Calculations on the point defect Ga_Zn in Pd₇ZnSb₂As₂ in C2/m, No. 12 (substitution level 1/4) with DFT-PBEsol yield an a of 5.438 Å, a cell parameter along the b axis of 5.436 Å, a c-axis lattice parameter of 15.17 Å, an average bond length at the dopant site (12 nearest neighbors) of 2.738 Å and a relative change in mean atomic volume of 0.045 %.
Calculations on lithium iron(II) phosphate in Cmcm, No. 63 with r2SCAN+rVV10 yield a largest local magnetic moment (spin contribution) of 3.531 Bohr magnetons. In experiments on LiFePO4 (olivine, Pnma), the ordered moment is 3.93 μB (single crystal, for Fe, 10 K, single-crystal neutron diffraction).
Calculations on Mn₂PtNi₉ in Cmmm, No. 65 with DFT (LDA) yield a DOS within ~0.4 eV of EF of 1.458 states/eV per atom, a spin polarisation of the electronic states near the Fermi level of -10.45 % and a largest local magnetic moment (spin contribution) of 3.169 Bohr magnetons.
Calculations on the D023 zirconium trialuminide(1 0 0) surface (8.0 Å thick) with DFT-r2SCAN yield a work function of 4.3 eV. Experiment gives ZrAl3 (phase not stated) a work function of 3.31 eV (1400 K, approximate).
Calculations on SrCuZn₃ in Cmcm, No. 63 with DFT-PBEsol yield a DOS within ~0.2 eV of EF of 0.587 states/eV per atom, a GH of 15.53 GPa, a Young's modulus E in the Hill approximation of 42.91 GPa, a Poisson's ratio (Hill) of 0.381, an aggregate compressional wave velocity VP of 3.644 km/s and a speed of sound (shear waves, polycrystal) of 1.597 km/s.
Calculations on Rb₂InGaAs₂O in Cm, No. 8 with DFT-r2SCAN (remark: doubtful) yield an electron effective mass of 0.17 m0.
With DFT-r2SCAN, we obtain for ZrNb₂N₃ in P6̄m2, No. 187 an a of 3.028 Å and a c-axis lattice parameter of 16.73 Å.
With PET-OMat-S (machine-learned potential), we obtain for CoAl₃ in P4₂/mnm, No. 136 a stiffness matrix element C44 of 81.75 GPa, a Poisson's ratio (Hill) of 0.254, an aggregate compressional wave velocity VP of 7.162 km/s, a speed of sound (shear waves, polycrystal) of 4.114 km/s and a Debye temperature from elastic constants of 546.9 K.
With DFT-PBEsol, we obtain for Cr₂MnZnF₈ in C2/m, No. 12 (remark: not the ground state) a softest optical mode frequency at q = 0 (negative if unstable) of 60.13 cm^-1.
Calculations on a (101)-oriented film of calcium dichloride (≈14 Å thick, Cl → Br substitution at the outermost Cl sites) with DFT-PBEsol yield a valence band maximum below the vacuum level of 6.9 eV.
With DFT-HSE06, we obtain for the (100) surface of TaB2 in I41/amd (6.4 Å film) a DOS within ~0.2 eV of EF of 0.114 states/eV per atom.
Calculations on the point defect P_Sb× in InAlPSb in P3m1, No. 156 (36-site supercell, all Δμ = 0 relative to the elemental phases) with DFT-r2SCAN yield a formation enthalpy of -0.8 eV.
Calculations on Zr₆IrCu₅ in Cmmm, No. 65 with DFT-PBEsol yield an E_form of -0.3 eV per atom.
Calculations on a neutral F vacancy in SrSnF6 in R-3 (32-atom cell) with DFT-PBEsol (remark: doubtful: differences from other cells or methods may come from unequal k-meshes, smearings or other settings) yield a largest local magnetic moment (spin contribution) of 0.159 Bohr magnetons.
With BLYP, we obtain for the yttrium orthoniobate(0 1 0) surface in P2/c, No. 13 (16.2 Å thick) a computed minimum direct energy gap of 3.276 eV. Experimentally, bulk YNbO4 (C2/c) has an optical gap of 4.3 eV (luminescence excitation spectrum).
With DFT-PBEsol, we obtain for NaIrS₂ in P3̄m1, No. 164 (remark: without LO-TO splitting) a highest phonon wavenumber at q = 0 (without LO–TO splitting) of 343 cm^-1.
With vdW-DF-C09, we obtain for the Sc₃PdAg₂(1 1 0) surface in P4/mmm, No. 123 (9.4 Å thick) (remark: doubtful: it includes the strain energy of another functional's geometry) a specific surface energy of 1.6 J/m2.
With DFT-r2SCAN, we obtain for the point defect Cl_Te in Cd₃ZnSe₃Te in R3m, No. 160 (substitution level 1/4) an energy of substitution of 0.2 eV.
With optPBE-vdW, we obtain for the point defect Sb_P in copper selenophosphate in I4̄2m, No. 121 (substitution level 1/5) (remark: doubtful: it includes the strain energy of another functional's geometry) an energy of substitution of -0.2 eV.
Calculations on the point defect Cu_Zn in MnZnSnSe₄ in Imma, No. 74 (substitution level 1/4) with DFT-r2SCAN yield a DOS within ~0.4 eV of EF of 0.236 states/eV per atom, a spin polarisation of the electronic states near the Fermi level of 61.84 %, a net spin magnetic moment per cell of 18.41 Bohr magnetons and a largest local magnetic moment (spin contribution) of 4.375 Bohr magnetons.
Calculations on Pd₂In₃Pb in Fmm2, No. 42 with DFT-r2SCAN yield a cell volume per atom of 21 Å^3/atom.
Calculations on a neutral Ga vacancy in GaAl3PSb3 in R3m (32-atom cell, from the pure elements) with DFT-PBEsol yield a formation enthalpy of 3.0 eV.
With DFT (LDA), we obtain for the NaSO₄(0 0 1) surface in P1̄, No. 2 (11.5 Å thick) (remark: doubtful: it includes the strain energy of another functional's geometry) a specific surface energy of 0.4 J/m2.
Calculations on SrCa2Zn9 in R-3m with DFT-PBEsol yield a DOS within ~0.4 eV of EF of 0.411 states/eV per atom.